Calculated properties

PBEsol run on ordered NbAs0.5P0.5 in Cm, under uniaxial strain of -1% in the [001] direction finished: cell length a = 11.94 angstrom, lattice constant b = 3.397 angstrom, length of lattice vector c = 10.02 angstrom, crystal density = 7.442 g/cm^3, average distance from each atom to its closest neighbor = 2.534 angstrom, shortest bond length from As to its first coordination sphere = 2.577 angstrom
PBEsol run on ordered W0.5Mo0.5O3 in P4mm finished: cell length a = 5.304 angstrom, length of lattice vector c = 3.963 angstrom, crystal density = 5.596 g/cm^3, average distance from each atom to its closest neighbor = 1.817 angstrom, maximum first-shell bond length around molybdenum = 1.891 angstrom
PBE run on 2H-Si0.5Ge0.5, under uniaxial strain of -2% in the [1-100] direction finished: cell length a = 3.890 angstrom, length of lattice vector c = 6.522 angstrom, crystal density = 3.866 g/cm^3, average distance from each atom to its closest neighbor = 2.396 angstrom, shortest bond length from Si to its first coordination sphere = 2.396 angstrom, maximum first-shell bond length around silicon = 2.433 angstrom
LDA run on Nb3Hf4 in Imm2 finished: cell length a = 2.866 angstrom, lattice constant b = 4.735 angstrom, length of lattice vector c = 19.73 angstrom, crystal density = 12.31 g/cm^3, average distance from each atom to its closest neighbor = 2.760 angstrom
r²SCAN run on Ti5HfN6 in P-1, (100) plane strained biaxially by +1.2% finished: cell length a = 3.073 angstrom, lattice constant b = 6.142 angstrom, length of lattice vector c = 6.771 angstrom, crystal density = 6.888 g/cm^3, average distance from each atom to its closest neighbor = 2.097 angstrom, shortest bond length from Hf to its first coordination sphere = 2.168 angstrom
PBEsol run on MgCdTe2 in R3m finished: cell length a = 4.576 angstrom, length of lattice vector c = 22.34 angstrom, crystal density = 4.820 g/cm^3, average distance from each atom to its closest neighbor = 2.794 angstrom, closest interatomic contact involving cadmium = 2.810 angstrom
PBEsol run on Ge5SiN8 in R-3m finished: cell length a = 5.767 angstrom, length of lattice vector c = 14.10 angstrom, crystal density = 6.174 g/cm^3, average distance from each atom to its closest neighbor = 1.907 angstrom, shortest bond length from Ge to its first coordination sphere = 1.873 angstrom, maximum first-shell bond length around germanium = 1.992 angstrom
PBE run on InGaPSb in P3m1, +2% biaxial strain in the (0001) plane finished: cell length a = 4.359 angstrom, length of lattice vector c = 7.105 angstrom, crystal density = 4.791 g/cm^3, average distance from each atom to its closest neighbor = 2.614 angstrom, shortest bond length from Sb to its first coordination sphere = 2.702 angstrom, maximum first-shell bond length around antimony = 2.785 angstrom
PBEsol run on HfSiC2 in P63mc, under uniaxial strain of +3% in the [11-20] direction finished: cell length a = 3.354 angstrom, length of lattice vector c = 10.59 angstrom, crystal density = 7.293 g/cm^3, average distance from each atom to its closest neighbor = 1.941 angstrom, shortest bond length from Si to its first coordination sphere = 1.850 angstrom, maximum first-shell bond length around silicon = 2.035 angstrom
PBE run on NbTa2Si6 in C222, (001) plane strained biaxially by -0.5% finished: cell length a = 4.783 angstrom, lattice constant b = 8.288 angstrom, length of lattice vector c = 6.611 angstrom, crystal density = 7.899 g/cm^3, average distance from each atom to its closest neighbor = 2.583 angstrom, shortest bond length from Nb to its first coordination sphere = 2.613 angstrom
PBE run on NbLuBa2O6 in P4/mmm, external pressure of 6 GPa finished: cell length a = 4.176 angstrom, length of lattice vector c = 8.320 angstrom, crystal density = 7.306 g/cm^3, average distance from each atom to its closest neighbor = 2.191 angstrom, mean bond length between the Lu site and its 6 nearest neighbours = 2.138 angstrom
PBE run on Pb3Se2Te in C2/m, Immm atomic arrangement finished: cell length a = 7.760 angstrom, lattice constant b = 13.41 angstrom, length of lattice vector c = 7.762 angstrom, crystal density = 7.923 g/cm^3, average distance from each atom to its closest neighbor = 3.113 angstrom
PBEsol run on SnGeSi2O8 in Cmm2 finished: cell length a = 6.139 angstrom, lattice constant b = 6.275 angstrom, length of lattice vector c = 5.773 angstrom, crystal density = 5.607 g/cm^3, average distance from each atom to its closest neighbor = 1.819 angstrom
r²SCAN run on ε-dititanium nitride in P42/mnm, (001) plane strained biaxially by -1.6% finished: cell length a = 4.864 angstrom, length of lattice vector c = 3.052 angstrom, crystal density = 5.048 g/cm^3, average distance from each atom to its closest neighbor = 2.038 angstrom, shortest bond length from Ti to its first coordination sphere = 2.038 angstrom, maximum first-shell bond length around titanium = 2.072 angstrom [experiment: unstrained Ti2N (P42/mnm): density = 4.913 g/cm³ (X-ray density); unstrained Ti2N (β, TiO2 type, P42/mnm): a = 4.946, c = 3.03 Å]
PBEsol run on Pb3SnSTe3 in P4/mmm, -0.5% biaxial strain in the (001) plane finished: cell length a = 4.420 angstrom, length of lattice vector c = 12.56 angstrom, crystal density = 7.818 g/cm^3, average distance from each atom to its closest neighbor = 3.050 angstrom, shortest bond length from Pb to its first coordination sphere = 2.949 angstrom, maximum first-shell bond length around lead = 3.332 angstrom
PBE run on TiHfPb2O6 in P4mm finished: cell length a = 4.029 angstrom, length of lattice vector c = 8.513 angstrom, crystal density = 8.853 g/cm^3, average distance from each atom to its closest neighbor = 2.078 angstrom, shortest bond length from O to its first coordination sphere = 1.788 angstrom, maximum first-shell bond length around oxygen = 2.059 angstrom
PBE run on Mg2Cd3SeTe4 in Cm finished: cell length a = 23.85 angstrom, lattice constant b = 4.590 angstrom, length of lattice vector c = 6.445 angstrom, crystal density = 4.767 g/cm^3, average distance from each atom to its closest neighbor = 2.762 angstrom, interaxial angle β in the conventional cell = 105.7 °
PBE run on Ru2Y2GeSi in Pmn21, under uniaxial strain of +1% in the [100] direction finished: cell length a = 4.408 angstrom, lattice constant b = 7.026 angstrom, length of lattice vector c = 7.166 angstrom, crystal density = 7.193 g/cm^3, average distance from each atom to its closest neighbor = 2.638 angstrom, shortest bond length from Ge to its first coordination sphere = 2.548 angstrom
PBEsol run on NiCo2Ti3Si3 in Amm2, under uniaxial strain of +1.5% in the [100] direction finished: cell length a = 3.723 angstrom, lattice constant b = 10.27 angstrom, length of lattice vector c = 5.980 angstrom, crystal density = 5.872 g/cm^3, average distance from each atom to its closest neighbor = 2.391 angstrom, shortest bond length from Ti to its first coordination sphere = 2.554 angstrom
r²SCAN run on manganese silicon nitride (MnSiN2) in Pna21, (010) plane strained biaxially by +1% finished: cell length a = 5.289 angstrom, lattice constant b = 6.399 angstrom, length of lattice vector c = 5.126 angstrom, crystal density = 4.252 g/cm^3, average distance from each atom to its closest neighbor = 1.833 angstrom, shortest bond length from N to its first coordination sphere = 1.739 angstrom [experiment: MnSiN2 (Pna21): a = 5.271, b = 6.521, c = 5.071 Å (diffraction, on the paper's own axes); unstrained MnSiN2 (β-NaFeO2 type, Pna21): density = 4.22 g/cm³ (directly measured, not X-ray)]
r2SCAN+D3(BJ) run on WTe2 in Pmn21, +1% uniaxial strain along [010] finished: cell length a = 3.494 angstrom, lattice constant b = 6.336 angstrom, length of lattice vector c = 14.19 angstrom, crystal density = 9.284 g/cm^3, average distance from each atom to its closest neighbor = 2.743 angstrom, shortest bond length from W to its first coordination sphere = 2.703 angstrom [experiment: WTe2 (orthorhombic Td, Pmn21): a = 3.496, b = 6.282, c = 14.073 Å (earlier experimental lattice parameter, on the paper's own axes); unstrained WTe2 (orthorhombic, Pmn21): density = 9.43 g/cm³ (298 K)]
PBEsol run on Al2NiNb in I-4m2, (001) plane strained biaxially by +1.5% finished: cell length a = 3.830 angstrom, length of lattice vector c = 7.954 angstrom, crystal density = 5.851 g/cm^3, average distance from each atom to its closest neighbor = 2.708 angstrom, shortest bond length from Ni to its first coordination sphere = 2.708 angstrom, maximum first-shell bond length around nickel = 2.761 angstrom
PBEsol run on beta-cristobalite silicon dioxide in Fd-3m finished: cell length a = 7.430 angstrom, crystal density = 1.946 g/cm^3, average distance from each atom to its closest neighbor = 1.609 angstrom, shortest bond length from Si to its first coordination sphere = 1.609 angstrom, maximum first-shell bond length around silicon = 1.609 angstrom [experiment: a = 7.13 Å (high-cristobalite), density = 2.2 g/cm³ (β-cristobalite, high-temperature form)]
PBE run on Ni6ScAsP3 in P-6m2, under uniaxial strain of +2.4% in the [0001] direction finished: cell length a = 6.659 angstrom, length of lattice vector c = 3.636 angstrom, crystal density = 6.717 g/cm^3, average distance from each atom to its closest neighbor = 2.319 angstrom, shortest bond length from Ni to its first coordination sphere = 2.191 angstrom, maximum first-shell bond length around nickel = 2.784 angstrom